Calculated properties

crystal & symmetry & functional & bulk modulus [GPa] & experiment \\
\hline
Pd3Pt3AlIn & C2/m, No. 12 & DFT (PBEsol) & 210 & - \\
Ag5Se4 & I4/m, No. 87 & DFT (PBEsol) & 51 & - \\
rock-salt barium telluride & Fm-3m, No. 225 & DFT (PBEsol) & 32 & bulk modulus 29.4 GPa \\
Cu3ScIn2O6 & C2/m, No. 12 & HSE06 hybrid DFT & 140 & - \\
Cs2Y2S3Te & P3m1 & DFT (PBEsol) & 41 & - \\
Sr2GeNAs & P21/m & DFT (PBEsol) & 52 & - \\
Sc3HfC2S2 & P3m1, No. 156 & DFT (PBEsol) & 147 & - \\
Cd3Se2Te & I-4m2 & Stillinger-Weber (force field) & 49 & - \\
Ti4CuGa5 & P4/m & PET-OMAD-S (machine-learned potential) & 114 & - \\
Au4In5Sn3 & R3m, No. 160 & SevenNet-0 (machine-learned potential) & 48 & - \\
Rh3Pt & I4/mmm, No. 139 & PET-OMat-S (machine-learned potential) & 245 & - \\
Ag2CdGeSe3Te & Cm, No. 8 & PET-OMAD-S (machine-learned potential) & 49 & - \\
CdZn2HgSe4 & I-4, No. 82 & Stillinger-Weber (force field) & 59 & - \\
Fe3CoNi6 & P21/m, No. 11 & DFT (PBEsol) & 221 & - \\
Hf2GeN & P63/mmc, No. 194 & PET-MAD-S 1.6 (machine-learned potential) & 182 & - \\
Cs2CdPbO4 & P2/m, No. 10 & r2SCAN meta-GGA & 79 & - \\
SiSO & I212121 & WC & 35 & - \\
Sc4Ir3 & R-3m & DFT (PBEsol) & 139 & - \\
Nb2Mo2CN3 & P2/m & DFT (PBEsol) & 356 & - \\
CaInAs & P4/nmm, No. 129 & DFT (PBEsol) & 40 & - \\
Al2In2AsSb3 & C2, No. 5 & r2SCAN meta-GGA & 53 & - \\
BeZnSe2 & Pmc21, No. 26 & DFT (PBEsol) & 72 & - \\
ZnGa2SnN4 & Pmm2, No. 25 & GAM & 128 & - \\
MnIn & P4/mmm & SevenNet-0 (machine-learned potential) & 81 & - \\
PdPt3Cu2Al2 & Fmm2 & PET-OMAD-S (machine-learned potential) & 193 & - \\
Sn2PbCdTe4 & Cmmm, No. 65 & PET-OMAD-S (machine-learned potential) & 43 & - \\
Sc6PtS2 & P-62m, No. 189 & DFT (PBEsol) & 92 & - \\
La6Pt4CuAuIn6 & P-62m, No. 189 & DFT (PBEsol) & 91 & - \\
magnesium bismuthide & R-3c, No. 167 & DFT (PBEsol) & 36 & Mg3Bi2 (trigonal CaAl2Si2-type, P-3m1): bulk modulus 37 GPa (300 K, equation of state fit to powder XRD) \\
Zr6AlGaN2 & Amm2, No. 38 & MACE-MPA-0 (machine-learned potential) & 141 & - \\
Zn5SSe4 & I-4 & DFT (PBEsol) & 68 & - \\
AgIn5 & Cmmm, No. 65 & MACE-MPA-0 (machine-learned potential) & 38 & - \\